DFT results

* Mg5S3Se2 [R3m]: PET-OMat-S (machine-learned potential) shear modulus (Hill average) 16.50 GPa, Young's modulus (Hill average) 44.53 GPa, elastic constant C11 73.63 GPa, elastic constant C12 41.33 GPa, elastic constant C13 33.84 GPa, elastic constant C33 78.95 GPa
* Sr2TiSnO6 [P4/mmm], at 6 GPa: PET-OMAD-S (machine-learned potential) lowest optical phonon at the zone centre (negative if imaginary) -147.2 cm⁻¹
* AgAuSb3 [C2]: MACE-MPA-0 (machine-learned potential) lowest optical phonon at the zone centre (negative if imaginary) 25.52 cm⁻¹
* AlFeBi2O6 [R3], +2% biaxial strain in the (0001) plane, other dimensions held: PBE+U (remark: not the ground state) largest spin moment on one atom 4.129 μB
* AlCuI4, isolated sheet, +1% biaxial strain in its plane: PBE+D3(BJ) energy relative to the unstrained cell 1.229 meV/atom, mean in-plane stress, positive in tension 0.457 N/m
* YAlN2 [Ima2]: DFT-PBE volume 14.4 Å³/atom
* TiCoLa2O6 [P4/mmm]: DFT-PBEsol net magnetic moment 0.04 μB/atom
* HgS2 [Pa-3]: WC volume 21.8 Å³/atom
* BiSbSe2Te [R3m], +2.4% biaxial strain in the (0001) plane, other dimensions held: PBE+D3(BJ) energy relative to the unstrained cell 10.46 meV/atom, mean in-plane stress, positive in tension 2.311 GPa
* In3GaSe3S [P3m1], +1% biaxial strain in the (0001) plane: PBE+D3(BJ) strain normal to the (0001) plane -0.606 %
* CdPbSiTe4 [R3m]: rev-vdW-DF2 density of states within about 0.2 eV of the Fermi level 0.600 states/eV per atom
* TiZrHfSe6, isolated sheet, -2.4% biaxial strain in its plane: DFT-PBE mean distance to the nearest neighbour 2.612 Å, height between the outermost atoms 3.301 Å, shortest distance from Hf to its first shell of neighbours 2.639 Å, longest distance from Hf to its first shell of neighbours 2.682 Å
* AuPtFeCr [Pmm2]: SevenNet-0 (machine-learned potential) formation energy -0.03 eV/atom
* GaIn2SbAs2 [I-4m2]: PET-MAD-S 1.6+D3(BJ) (machine-learned potential) volume 28.0 Å³/atom
* NiPS3 [C2/m], +0.75% biaxial strain in the (001) plane: r2SCAN+rVV10 theoretical band gap 1.45 eV; vs experiment: NiPS3 (C2/m): optical gap = 1.8 eV (roughly, the onset of absorption above weak d–d peaks, between 10 and 400 K, by spectroscopic ellipsometry, on a single crystal)
* L10 PdFe, no spin: DFT-PBEsol density of states within about 0.4 eV of the Fermi level 2.193 states/eV per atom, energy relative to the ferromagnetic start 721.2 meV per Fe atom